{"compound": "Co2 Gd1 In1", "space_group": "Pmma", "method": "r²SCAN", "calculated E_gap [eV]": 0.00}
{"compound": "chalcopyrite TlAgSe2", "space_group": "I-42d", "method": "PBE0", "calculated E_gap [eV]": 0.63, "experiment": "TlAgSe2 (phase not stated): band gap = 0.7 eV"}
{"compound": "Al2 Ca4 O11 Si2", "space_group": "C2", "method": "HSE", "calculated E_gap [eV]": 6.57}
{"compound": "alpha-Sr2GeN2", "method": "HSE", "calculated E_gap [eV]": 0.38}
{"compound": "Br3 Rb1 Tl2", "space_group": "P-3m1", "method": "HSE", "calculated E_gap [eV]": 3.67}
{"compound": "α-Fe2O3", "space_group": "R-3c", "method": "r2SCANh", "calculated E_gap [eV]": 2.86, "experiment": "band gap = 2.2 eV (hematite)"}
{"compound": "Au2 Cr1 F6 K1", "space_group": "P-31m", "method": "r2SCAN+U", "calculated E_gap [eV]": 1.12}
{"compound": "As1 Br2 H1", "space_group": "P21", "method": "HSE", "calculated E_gap [eV]": 3.59}
{"compound": "Bi1 F6 Rb1", "space_group": "R-3", "method": "HSE", "calculated E_gap [eV]": 5.29}
{"compound": "Cs3Al2F9", "space_group": "R3m", "method": "HSE", "calculated E_gap [eV]": 9.17}
{"compound": "Li2 Se3 Th1", "space_group": "R-3", "method": "HSE", "calculated E_gap [eV]": 2.85}
{"compound": "Cl1 Gd1 O4 Sb2", "space_group": "P4/mmm", "method": "r2SCAN+rVV10", "calculated E_gap [eV]": 1.11}
{"compound": "O4 Sb1 Y1", "space_group": "P2/c", "method": "LDA", "calculated E_gap [eV]": 2.56}
{"compound": "SrCd2As2", "space_group": "P-3m1", "method": "HSE", "calculated E_gap [eV]": 0.93}
{"compound": "HgIBr", "space_group": "Pmmn", "method": "HSE", "calculated E_gap [eV]": 1.98, "experiment": "HgIBr (alloy, Cmc21): band gap = 2.7 eV (approximate absorption edge from UV-vis diffuse reflectance)"}
{"compound": "Si1 Sn1 Te3", "space_group": "P-31m", "method": "r2SCAN+rVV10", "calculated E_gap [eV]": 0.00}